Crystal & Space group & Case & Method & Theoretical minimum direct band gap [eV] & measured \\
\hline
wurtzite CdTe (10-10) & P6₃mc, #186 & 11.9-Å-thick slab & r2SCAN+rVV10 & 1.628 & CdTe (P63mc): band gap = 1.47 eV (film, UV-Vis absorption) \\